Simulation summary

A (001) thin film of ordered Ba0.5Sr0.5 (ca. 10 Å thick) was studied in DFT-r2SCAN, where its electronic density of states near the Fermi level (within about 0.2 eV) equals 1.494 states/eV per atom.

The (010) surface of Rb2Se5 (C2/m) (21.2 Å film) was studied in DFT-PBEsol, where its VBM depth below vacuum equals 4.43 eV.

The (10-10) facet of hexagonal Y6GaSb2 (P-62m) (7.1 Å thick film) was studied in DFT-PBEsol, where its electronic density of states near the Fermi level (within about 0.2 eV) equals 1.565 states/eV per atom.

Within PET-OMat-S (machine-learned potential), rhombohedral V3RuTe6 (R-3) (remark: not the ground state) is found to have a highest zone-center phonon frequency of the computed cell of 200.7 1/cm.

Within SevenNet-0 (machine-learned potential), the As_Sb defect in hexagonal Sc2SbSe (P-6m2) (site fraction 1/12) is found to have a ΔE_sub of -0.55 eV.

The Mo_Zr defect (next to 6 Au and 4 Pt) in tetragonal Zr2PtAu3 (P4mm) (site fraction 1/8) was studied in PET-OMat-S (machine-learned potential), where its ΔE_sub equals 3.13 eV.

The (11-20) facet of trigonal In2GaP2As (P-3m1) (9.5 Å thick film) was studied in PET-OMat-S (machine-learned potential), where its surface energy σ equals 0.31 J/m^2.

The (001) surface of TaPt3Ni (C2/c) (4.4 Å film) was studied in DFT-HSE06, where its electronic density of states near the Fermi level (within about 0.2 eV) equals 0.541 states/eV per atom.

monoclinic La3PSe2 (C2/m) was studied in DFT-HSE06 (remark: doubtful: it includes the strain energy of another functional's geometry), where its E_form equals -2.14 eV per atom.

Within HSE12, tetragonal LuFe4Ge2 (P42/mnm) is found to have an electronic density of states near the Fermi level (within about 0.4 eV) of 0.388 states/eV per atom, a spin polarization P close to the Fermi level of -30.10 % and a largest local magnetic moment (spin contribution) of 2.962 Bohr magnetons. When LuFe4Ge2 (P42/mnm) is measured, the ordered moment is 0.44 μB (for Fe, in the low-temperature orthorhombic phase, by neutron diffraction).

Within AK13, orthorhombic SrPdPt2O6 (Cmmm) is found to have a calculated widest gap in the density of states around EF of 0.231 eV and a calculated occupied-unoccupied gap of 0.231 eV.

The Se_Br defect in hexagonal YHBrI (P63mc) (site fraction 1/8) was studied in DFT (LDA), where its calculated occupied-unoccupied gap equals 0.000 eV.

Within PET-OMAD-S (machine-learned potential), the Zn_Al defect (site 2 of 3) in triclinic In2GaAl3As6 (P1) (site fraction 1/12) is found to have a ΔE_sub of 0.74 eV.

Within DFT-PBEsol, the (11-20) facet of rhombohedral Pt3Cu4Al (R3m) (6.8 Å thick film) is found to have a surface energy σ of 1.83 J/m^2.

Within DFT-HSE06, tetragonal W2MoPd (P4/nmm) is found to have a volume per atom of 15.4 Å³ per atom.

Within r2SCAN+D3(BJ)-ATM, the (101) facet of tetragonal La2PdO2 (I4/mmm) (11.3 Å thick film) is found to have a surface energy σ of 0.75 J/m^2.

orthorhombic ordered Cd0.6Hg0.4S (Imm2) was studied in PET-MAD-S 1.6 (machine-learned potential), where its Debye temperature from elastic wave velocities equals 171.8 K.

The (110) facet of tetragonal Nb4CrN5 (I4/m) (9.7 Å thick film) was studied in DFT-r2SCAN, where its work function Φ equals 3.39 eV.

Within DFT-HSE06, the (11-20) facet of hexagonal Ba2AgAuAs2 (P-6m2) (9.1 Å thick film) is found to have a VBM depth below vacuum of 3.62 eV.

face-centered cubic Zr was studied in rMS-RPBEl, where its electronic density of states near the Fermi level (within about 0.4 eV) equals 1.456 states/eV per atom.

A neutral Pt-on-As antisite (site 3 of 3) in La2MnPt3As4 (P-4m2) (30-atom cell) was studied in DFT-HSE06 (remark: not the ground state), where its electronic density of states near the Fermi level (within about 0.4 eV) equals 0.289 states/eV per atom, its spin polarization P close to the Fermi level equals -5.43 %, its net spin magnetisation per cell equals 13.77 Bohr magnetons and its largest local magnetic moment (spin contribution) equals 4.350 Bohr magnetons.

Within DFT (LDA), the Mo_P defect in enargite-type Cu3PSe4 (site fraction 1/4) is found to have a net spin magnetisation per cell of 0.926 Bohr magnetons and a largest local magnetic moment (spin contribution) of 0.596 Bohr magnetons.

Within optPBE-vdW, the (110) surface of Ta3Nb2W5 (P2/m) (7.1 Å film) (remark: doubtful: it includes the strain energy of another functional's geometry) is found to have a surface energy σ of 3.25 J/m^2.

Within DFT-PBEsol, monoclinic ordered Cd0.8Hg0.2S0.4Se0.6 (Cm) is found to have an E_form of -0.50 eV per atom.